Compound & Space group & Case & Method & Remark & Result & experiment \\
\hline
rhombohedral ordered Sn0.125Si0.875C & R3m, rhombohedral & [0001], [1-100] shear strain component = +1.2% & revTPSS & - & calculated minimum direct band gap 2.079 eV & - \\
HfZrNbN3 & Imm2 & +2% uniaxial strain along [100], other dimensions held & LAK & - & calculated band gap 0.00 eV & - \\
rhombohedral MoSeTe & R3m, rhombohedral & - & PBE+D3(BJ) & - & elastic constant C13 21.12 GPa; elastic constant C33 61.43 GPa; elastic constant C44 23.90 GPa; Poisson's ratio from the Hill-averaged bulk and shear moduli 0.217 & - \\
Ca4HfN4 & P-1 & -2% biaxial strain in the (100) plane & PET-OMat-S (machine-learned potential) & - & elastic strain energy 6.709 meV atom⁻¹; half-trace of the in-plane stress tensor (compression negative) -3.171 GPa & - \\
trigonal Bi2O3 (bismuth(III) oxide) & P-3m1, trigonal & at a pressure of 3 GPa & DFT-LDA & - & calculated minimum direct band gap 1.410 eV & Bi2O3 (β, tetragonal, P-421c) at ambient pressure: band gap 2.58 eV \\
monoclinic K6Si2O7 & P21/c, monoclinic & +1.6% uniaxial deformation along [010] & DFT-LDA & - & electron band mass 0.46 m₀ & - \\
monoclinic SnSi2Ge3 & Cc, monoclinic & - & DFT (PBE) & - & calculated band gap 0.39 eV & - \\
CuPt-ordered InGaSb2 & R3m & -2.4% biaxial strain in the (0001) plane & TPSS & - & volume 31.5 Å³ per atom & - \\
monoclinic Hf2ZrGeSi2N8 & C2, monoclinic & - & DFT (PBEsol) & doubtful & orientationally averaged effective hole mass (harmonic average) 1.389 m₀ & - \\
Fe3Co2Ni2 & Cm & - & DFT (PBE) & - & density of states at the Fermi energy 1.055 states/eV per atom; DOS spin polarization near EF -68.04 %; highest spin moment of any atom 2.585 μ_B & - \\
hexagonal Cr4AlN3 & P63/mmc, hexagonal & - & DFT (PBEsol) & - & magnetic moment per atom 0.75 μB/atom & - \\
VCrSe2 & C2/m & +1% biaxial strain in the (001) plane & DFT (PBE) & - & longest Se bond length in the first coordination shell 2.687 Å; (001) out-of-plane strain -1.030 % & - \\
orthorhombic MnTiO2Br2 & Pmm2, orthorhombic & +2% uniaxial deformation along [100] & DFT (r2SCAN) & - & magnetic moment per atom 0.83 μB/atom & - \\
CaCoO2 & P4/mmm & -2% uniaxial strain along [100] & PW91 & - & calculated band gap 0.00 eV & - \\
orthorhombic Cd2InO & Cmcm, orthorhombic & - & DFT (PBE) & - & DOS near EF (about ±0.2 eV) 0.287 states/eV per atom & - \\
defect chalcopyrite mercury gallium selenide & - & - & DFT (r2SCAN) & - & volumetric mass density 5.948 g/cm³; mean distance to the closest neighbouring atom 2.460 Å; cell parameter a 5.810 Å; unit-cell edge length c 10.85 Å; mean distance d_avg of the 4 nearest atoms from the Hg site 2.677 Å & density 6.18 g/cm³ (defect chalcopyrite), a = 5.715, c = 10.78 Å (defect chalcopyrite, 298 K) \\
tetragonal CsTiICl2 & P4/mmm, tetragonal & -1.5% uniaxial deformation along [100] & PET-OMat-S (machine-learned potential) & - & volume 31.5 Å³ per atom & - \\
PdTe2 & P-3m1 & +1% uniaxial strain along [1-100] & MACE-MPA-0 (machine-learned potential) & - & frequency of the lowest Γ-point optical mode (negative values denote imaginary frequencies) 61.67 cm^-1 & - \\
Li2Si2O5 & Ccc2 & +3% biaxial strain in the (001) plane & HSE06@PBE & - & calculated minimum direct band gap 7.042 eV & - \\
hexagonal TiMo3N4 & P-6m2, hexagonal & (0001)-plane biaxial strain: +1.5% & DFT (PBE) & - & cell parameter a 2.899 Å; unit-cell edge length c 11.24 Å; volumetric mass density 7.946 g/cm³; mean distance to the closest neighbouring atom 2.164 Å; minimum distance from Ti to its nearest neighbors 2.174 Å; longest Ti bond length in the first coordination shell 2.174 Å & - \\
Ti2TaNbW4 & P2/m & +0.75% uniaxial strain along [100] & DFT (PBEsol) & - & volume 16.1 Å³ per atom & - \\
rhombohedral ordered Mg0.5Zn0.5Se & R3m, rhombohedral & - & DFT (PBEsol) & - & electron band mass 0.13 m₀ & - \\
AgAl & P-6m2 & - & DFT (PBE) & - & volume 16.9 Å³ per atom & AgAl (R-3m): volume 17.18 Å³/atom (diffraction) \\
trigonal Ba3P6N8O6 & P-3, trigonal & - & DFT (PBEsol) & - & calculated minimum direct band gap 4.598 eV & - \\